Experiment gives BiPbO2Cl (Cmcm) an optical gap of 2.45 eV (at an unstated temperature, by diffuse reflectance, on a powder). According to GW (G0W0@r2SCAN), perite (BiPbO2Cl) has a calculated band gap of 3.5 eV.

At the DFT (r2SCAN) level, GaNaCl2F2 (No. 63) shows a calculated band gap of 4.8 eV.